First-principles data

Compound	Space group	System	measured	Theory	Remark	Result
Ge2As2Te5	P-3m1	Sn(Ge) defect, substitution level 1/8	-	r²SCAN+rVV10	-	energy of substitution -0.35 eV
YAg2Al2	P4/nmm	(110)-oriented surface, 6.4 Å thin film	-	PET-OMAD-S (machine-learned potential)	-	surface energy per unit area 1.28 J m-2
LaPdGeP	P4/nmm	neutral La vacancy, 32-atom cell, from the pure elements	-	PET-MAD-S 1.6 (machine-learned potential)	-	ΔEf 5.21 eV
Ti2ZnAl	P4/mmm	-	-	DFT (r2SCAN)	-	a-axis lattice constant 2.812 Å; c 7.884 Å; D_calc 5.010 g/cm3; average distance from each atom to its closest neighbor 2.787 Å; shortest interatomic distance d_min 2.778 Å
CaPdAgSi2	I-4m2	(100) surface, 8.4 Å film	-	r²SCAN+D3(BJ)	doubtful	density of states within about 0.2 eV of the Fermi energy 0.467 states/eV per atom
CdSnO3	R3c	(11-20) surface, 11.1 Å film	bulk CdSnO3 (Pnma): band gap = 3.0 eV (powder)	hybrid DFT (HSE06)	-	calculated energy band gap 2.23 eV
ceria (CeO2)	Fm-3m	-	a = 5.411 Å (cerianite)	DFT (r2SCAN)	-	a-axis lattice constant 5.437 Å
HfZr2S4Se2	P-3m1	As substituting for Se, 1 in 8	-	DFT (LDA)	doubtful: the moment doesn't fit the electron count, so bands are partly filled on this k-mesh	total magnetization of the cell 0.749 μ_B; max. atomic spin moment ms 0.125 μ_B